Calculated properties

When monoclinic AgMnHf2F11 (space group C2/m) is calculated with r²SCAN, the largest spin moment on one atom is 4.650 μB.

When BaCaMn2O6 (space group P-6m2) (on the lattice of BaSrMn2O6) is calculated with r²SCAN, the largest spin moment on one atom is 2.841 μB.

We ran PBE+U on monoclinic Co2AgP2O8 (space group P21/c) and found that its largest spin moment on one atom is 2.760 μB.

When orthorhombic ordered BaFe2P1.5As0.5 (space group Amm2) is calculated with PBE, the largest spin moment on one atom is 0.000 μB.

We ran LDA+U on CdCl2-type MnCl2 (remark: not the ground state) and found that its largest spin moment on one atom is 4.561 μB.

When CrPS4 (space group C2/m) is calculated with rev-vdW-DF2, the largest spin moment on one atom is 2.773 μB. Experimentally, CrPS4 (C2/m) has an ordered moment of 2.8 μB (for Cr, 3 K, neutron powder diffraction).

We ran PBE+U on TlMnGeO4 (space group Pnma) and found that its largest spin moment on one atom is 4.630 μB.

We ran RPBE on rhombohedral LaYCr2O6 (space group R3) and found that its largest spin moment on one atom is 2.649 μB.

We ran PBE+D3(BJ) on VBrCl (space group Cm) (at 2 GPa) (remark: doubtful: differences from other cells or methods may come from unequal k-meshes, smearings or other settings) and found that its largest spin moment on one atom is 2.279 μB.

We ran r²SCAN on rhombohedral MgCoO2 (space group R-3m) (at p = 8 GPa) and found that its largest spin moment on one atom is 2.557 μB.

We ran PBE on tetragonal K2NaMnF6 (space group I4/mmm) (under biaxial strain of -2.4% in the (001) plane) and found that its largest spin moment on one atom is 3.593 μB, its energy relative to the unstrained cell is 6.121 meV/atom and its mean in-plane stress, positive in tension is -2.543 GPa.

When spinel CoRh2O4 (under biaxial strain of -0.75% in the (001) plane) is calculated with PBE, the largest spin moment on one atom is 2.258 μB, the energy relative to the unstrained cell is 1.097 meV/atom and the mean in-plane stress, positive in tension is -1.796 GPa. Experiment gives unstrained CoRh2O4 (cubic spinel, Fd-3m) an ordered moment of 3.11 μB (for Co, 4 K, neutron powder diffraction).